{"formula": "PtCo", "sg": "No. 51", "xc": "HSEsol", "remark": "doubtful: the run may have ended in a false, metastable or unconverged electronic or spin state; without LO-TO splitting", "highest zone-center phonon [cm⁻¹]": 269}
{"formula": "barium indium oxide (Ba2In2O5)", "sg": "No. 14", "case": "keeping the Ba2Bi2O5 lattice", "xc": "LAK", "theoretical smallest direct gap [eV]": 1.498, "experimental value": "Ba2In2O5 (Ima2): optical gap = 2.94 eV (at an unstated temperature, by diffuse reflectance spectroscopy, on a polycrystal)"}
{"formula": "Ru2SrGeAs", "sg": "No. 107", "case": "(001) in-plane biaxial strain of +3%", "xc": "HISS", "volume [Å³ per atom]": 19.5}
{"formula": "GaAs2", "sg": "Pa-3", "xc": "DFT-PBEsol", "remark": "without LO-TO splitting", "highest zone-center phonon [cm⁻¹]": 254}
{"formula": "ZnMo4GeC2", "sg": "No. 187", "xc": "PBEsol+DMFT", "largest lasting moment of a d shell in the paramagnet [μB]": 0.066, "largest instantaneous moment of a d shell [μB]": 1.749, "mass enhancement of the quasiparticles": 1.099}
{"formula": "MnW3Hf2", "sg": "No. 166", "case": "keeping the Hf2Cr3Mn lattice", "xc": "DFT-PBEsol", "remark": "without LO-TO splitting", "highest zone-center phonon [cm⁻¹]": 422}
{"formula": "full-Heusler SnRu2Mn", "xc": "HISS", "remark": "not the ground state", "volume [Å³ per atom]": 15.0}
{"formula": "ErFe2Si2", "sg": "I4/mmm", "case": "-1% biaxial strain in the (001) plane", "xc": "DFT-PBEsol", "volume [Å³ per atom]": 14.2}
{"formula": "Ca2H3Br", "sg": "P-3m1", "xc": "AFQMC", "cohesive energy [eV/atom]": 3.065}
{"formula": "Zr2Fe2Al", "sg": "Immm", "case": "+3% uniaxial strain along [100], other dimensions held", "xc": "HSE12", "density of states within about 0.2 eV of the Fermi level [states/eV per atom]": 0.404, "energy relative to the unstrained cell [meV/atom]": 10.80, "uniaxial stress, positive in tension [GPa]": 7.228}
{"formula": "Ni2In2Te", "sg": "No. 187", "xc": "DFT-PBEsol", "transverse speed of sound in a polycrystal [km/s]": 1.724, "elastic Debye temperature [K]": 214.4}
{"formula": "Al2InNAs2", "sg": "No. 44", "case": "-2.25% equibiaxial strain in (100), other strain components zero", "xc": "SOGGA", "energy relative to the unstrained cell [meV/atom]": 14.03, "mean in-plane stress, positive in tension [GPa]": -5.292}
{"formula": "In2Ga5As7", "sg": "R3m", "xc": "PBE0", "theoretical band gap [eV]": 1.27}
{"formula": "rubidium hexachlorotitanate(IV) (Rb2TiCl6)", "sg": "No. 164", "xc": "r2SCAN+SOC", "theoretical band gap [eV]": 2.44}
{"formula": "Sn3GaAu4Mg4", "sg": "No. 215", "xc": "TM", "volume [Å³ per atom]": 21.3}
{"formula": "Zn2GeSe4", "sg": "No. 121", "xc": "DD-r2SCANH", "theoretical band gap [eV]": 2.84}
{"formula": "MoW2Ta2", "sg": "No. 107", "case": "+3% [100] uniaxial strain", "xc": "EAM (force field)", "remark": "without LO-TO splitting", "highest zone-center phonon [cm⁻¹]": 200}
{"formula": "α-SnS", "sg": "Pnma", "case": "+3% biaxial strain in the (001) plane", "xc": "MACE-MPA-0 (machine-learned potential)", "volume [Å³ per atom]": 26.8, "experimental value": "unstrained SnS (Pnma): volume = 24.54 Å³/atom (diffraction)"}
{"formula": "Bi2SnIn2", "sg": "No. 12", "case": "(100) in-plane biaxial strain of +1%", "xc": "optB86b-vdW", "remark": "doubtful", "density of states within about 0.2 eV of the Fermi level [states/eV per atom]": 0.430}
{"formula": "Lu3Ca", "sg": "No. 187", "xc": "DFT-PBEsol", "remark": "doubtful", "resistivity from phonons at 300 K (in the basal plane) [μΩ cm]": 138.0, "resistivity from phonons at 300 K (along c) [μΩ cm]": 207.7, "electron-phonon coupling constant λ": 0.767, "electrons' mean free path at 300 K [nm]": 1.544}
{"formula": "Ge7C", "sg": "No. 38", "case": "(001) in-plane biaxial strain of -0.8%", "xc": "DFT-PBEsol", "remark": "without LO-TO splitting", "highest zone-center phonon [cm⁻¹]": 530}
{"formula": "HfAl2O5", "sg": "No. 15", "xc": "DFT-r2SCAN", "density [g/cm³]": 6.390, "mean distance to the nearest neighbour [Å]": 1.893, "lattice constant a [Å]": 9.600, "lattice constant b [Å]": 5.126, "lattice constant c [Å]": 7.052, "β of the conventional cell [°]": 110.6}
{"formula": "FeB-type MnB", "sg": "Pnma", "case": "+2% biaxial strain in the (100) plane", "xc": "optB88-vdW", "magnetic moment [μB per atom]": 0.93, "experimental value": "unstrained MnB (Pnma): saturation moment per atom = 0.96 μB (0 K)"}
{"formula": "Zn2Cu4La", "sg": "No. 139", "xc": "DFT-r2SCAN", "resistivity from phonons at 300 K (in the basal plane) [μΩ cm]": 21.29, "resistivity from phonons at 300 K (along c) [μΩ cm]": 16.50, "electron-phonon coupling constant λ": 0.419, "electrons' mean free path at 300 K [nm]": 6.866}
{"formula": "B4PAsSb2", "sg": "No. 160", "xc": "DFT-HSE06", "theoretical smallest direct gap [eV]": 2.003}
{"formula": "chalcopyrite copper aluminum selenide", "case": "+2% equibiaxial strain in (100), other strain components zero", "xc": "DFT-r2SCAN", "remark": "doubtful", "mean electronic relative permittivity": 7.005, "long-wavelength refractive index (mean over directions)": 2.647, "experimental value": "unstrained CuAlSe2 (I-42d): electronic permittivity = 6.3 (298 K, from refractive index squared); unstrained CuAlSe2 (chalcopyrite, I-42d): refractive index = 2.6"}
{"formula": "Li3SbS4", "sg": "I-42m", "xc": "TPSSh", "volume [Å³ per atom]": 21.7}
{"formula": "Mg2STe", "sg": "No. 160", "case": "(0001) in-plane biaxial strain of +3%", "xc": "DFT-r2SCAN", "remark": "without LO-TO splitting", "highest zone-center phonon [cm⁻¹]": 341}
{"formula": "In2Fe2LaB", "sg": "No. 123", "xc": "DFT (LDA)", "theoretical band gap [eV]": 0.00}
{"formula": "BaMgPH", "sg": "P63mc", "xc": "HISS", "theoretical smallest direct gap [eV]": 2.633}
{"formula": "Al3PSb2", "sg": "No. 156", "case": "-1.6% [0001] uniaxial strain", "xc": "DFT-PBEsol", "remark": "without LO-TO splitting", "highest zone-center phonon [cm⁻¹]": 434}
{"formula": "SrCu2O3", "sg": "Pmmn", "case": "-1.5% uniaxial strain along [001], other dimensions held", "xc": "DFT-PBEsol", "lowest optical phonon at the zone centre (negative if imaginary) [cm⁻¹]": 32.83}